Sr2CoSi2O7 (P-421m): calculated and measured properties

### Lattice constant c
| source | value | notes |
|---|---|---|
| PBE+U | 5.229 Å | calculated |
| expt. | 5.16 Å | 295 K |

### Static dielectric constant
| source | value | notes |
|---|---|---|
| r2SCAN+U and HSE06 | 8.26 | calculated |
| r2SCAN+U, with HSE06's ε∞ | 8.3 | calculated |
| expt. | 8.9 | polycrystal, microwave measurement |

### Lattice constant a
| source | value | notes |
|---|---|---|
| PBE+U | 8.104 Å | calculated |
| expt. | 8.03 Å | 295 K |

### Net moment
| source | value | notes |
|---|---|---|
| HSE06 hybrid DFT | 0 μB/atom | calculated |
| PBE+U | 0 μB/atom | calculated |
| r2SCAN meta-GGA | 0 μB/atom | calculated |
| r2SCANh | 0 μB/atom | calculated |
| r2SCAN+U | 0 μB/atom | calculated |
| expt. | 0.2917 μB | saturation moment per atom, single crystal, in a saturating field, 2 K, high-field magnetization up to 32 T |